Calculated properties

| crystal | space group | system | method | remark | result | expt. |
|---|---|---|---|---|---|---|
| CdAlSbSe | R3m, rhombohedral | biaxially strained by -3% in the (0001) plane, cell otherwise fixed | optB88-vdW | - | ΔE vs. the undeformed cell 19.77 meV atom⁻¹; average in-plane normal stress (+ tensile, − compressive) -3.767 GPa | - |
| GaAl2BP4 | Amm2, orthorhombic | - | LDA | - | average volume per atom 18 Å^3/atom | - |
| Mg2ScCu | P4mm | - | PET-OMat-S (machine-learned potential) | - | lowest optical-branch frequency at the BZ center (negative for an imaginary mode) 140.9 cm^-1 | - |
| Cd2Si2P3As | C2, monoclinic | - | PBEsol0 | - | theoretical bandgap 2.5 eV | - |
| LaRhP | I4_1md, tetragonal | -1.6% [110] uniaxial strain | MACE-MPA-0 (machine-learned potential) | without LO-TO splitting | top zone-centre optical mode 260 cm^-1 | - |
| KLiCdS2 | P2/c | - | LDA | - | formation energy from the elements -1.0 eV/atom | - |
| MgLu2RhO6 | R-3, rhombohedral | - | PBEsol | - | electronic DOS in a window of about ±0.2 eV centered on the Fermi energy 0.563 states/eV per atom; near-EF spin polarization -42.33 %; shear modulus (VRH average) 58.48 GPa; VRH Young's modulus 150.9 GPa; C11 265.0 GPa; C12 123.2 GPa | - |
| Pb4SiGe3 | R3m, rhombohedral | - | HSE06 | - | average volume per atom 30 Å^3/atom | - |
| Mg4ZnO5 | Immm, orthorhombic | pressurized to 2 GPa | r2SCAN | - | average volume per atom 9 Å^3/atom | - |
| Sc5Co4Cu | P4/mmm, tetragonal | - | HSE06 | - | formation energy from the elements -0.2 eV/atom | - |
| SnHgS2 | C2, monoclinic | - | optB88-vdW | - | CBM effective mass 0.21 mₑ | - |
| TiNbVBi | I4/mmm, tetragonal | under biaxial strain of -1% in the (100) plane | PBEsol | without LO-TO splitting | top zone-centre optical mode 259 cm^-1 | - |
| Sr6Ag3AlSn2 | C2 | +2% uniaxial strain along [001], other dimensions held | PBEsol | without LO-TO splitting | top zone-centre optical mode 216 cm^-1 | - |
| RuGe2 | C2/m, monoclinic | -1% [100] uniaxial strain | r2SCAN | - | maximum distance from Ge to its first-shell neighbors 3.345 Å; average lateral strain 0.260 % | - |
| Ba2CdIn2O6 | C2/m, monoclinic | - | r2SCAN | - | average volume per atom 18 Å^3/atom | - |
| Li2Cu2TiS4 | I-42m, tetragonal | - | HISS | - | elastic Debye temperature θD 324.7 K | - |
| NaInSTe | Cc, monoclinic | - | r2SCAN | - | CBM effective mass 0.26 mₑ | - |
| Ni3Co2Cu | P-3m1, trigonal | with the lattice vectors of Ti3Co2Cu | r2SCAN | - | average nearest-neighbor distance 2.575 Å; average distance from the Ni site to its first coordination shell 2.762 Å | - |
| W3Ta | Pmm2, orthorhombic | - | PBEsol | - | average volume per atom 16 Å^3/atom | - |
| SbNS2F6 | C2/m, monoclinic | pressurized to 3 GPa | r2SCAN+rVV10 | - | average volume per atom 14 Å^3/atom | - |
| GeAs2Te4 | R-3m, rhombohedral | under biaxial strain of +1.2% in the (0001) plane | rVV10 | - | ΔE vs. the undeformed cell 2.009 meV atom⁻¹; average in-plane normal stress (+ tensile, − compressive) 0.905 GPa | - |
| TaRh3 | P63/mmc | - | PBEsol | - | lowest optical-branch frequency at the BZ center (negative for an imaginary mode) 107.8 cm^-1 | - |
| Na2SrSiO4 | I-42m, tetragonal | - | HSE06 | - | theoretical bandgap 5.6 eV | - |
| rock salt ScN | - | - | PBEsol | without LO-TO splitting | top zone-centre optical mode 304 cm^-1 | ScN (Fm-3m): highest zone-centre phonon = 340.7 cm⁻¹ (film, spectroscopic ellipsometry) |
| HfTa2MoO6 | R3 | - | r2SCAN+D3(BJ) | - | magnetic moment per atom 0.2 μB/atom | - |
| Cu2ZnSnSeTe3 | Cm, monoclinic | under biaxial strain of +1% in the (001) plane | PET-OMat-S (machine-learned potential) | - | ΔE vs. the undeformed cell 1.058 meV atom⁻¹; average in-plane normal stress (+ tensile, − compressive) 0.572 GPa | - |
| In2GaAlP4 | Cm, monoclinic | biaxially strained by -3.6% in the (100) plane, cell otherwise fixed | PET-OMat-S (machine-learned potential) | - | ΔE vs. the undeformed cell 34.12 meV atom⁻¹; average in-plane normal stress (+ tensile, − compressive) -6.906 GPa | - |
| Ti6WMoC4 | R3m, rhombohedral | - | PBEsol | - | lowest optical-branch frequency at the BZ center (negative for an imaginary mode) 156.5 cm^-1; e-ph resistivity at 300 K (I ∥ ab) 41.03 micro-ohm cm; phonon-limited resistivity along the c axis at 300 K 56.87 micro-ohm cm; electron-phonon mass enhancement parameter λ 0.519; electron mean free path λ (300 K) 3.086 nm | - |
| AgCuCdSnSeS3 | P1, triclinic | - | PET-OMat-S (machine-learned potential) | - | isotropic aggregate VS 1.936 km s⁻¹; elastic Debye temperature θD 223.8 K | - |
| Mn4Fe3Ni | Fmm2 | - | r2SCAN | - | longitudinal sound velocity vl (polycrystalline) 7.598 km s⁻¹; isotropic aggregate VS 4.242 km s⁻¹; elastic Debye temperature θD 649.0 K | - |
| NbNi | P21/m | - | PBEsol | without LO-TO splitting | top zone-centre optical mode 256 cm^-1 | - |
| Ti2MnB6 | R-3m, rhombohedral | - | HSE06 | - | compression modulus 69 GPa | - |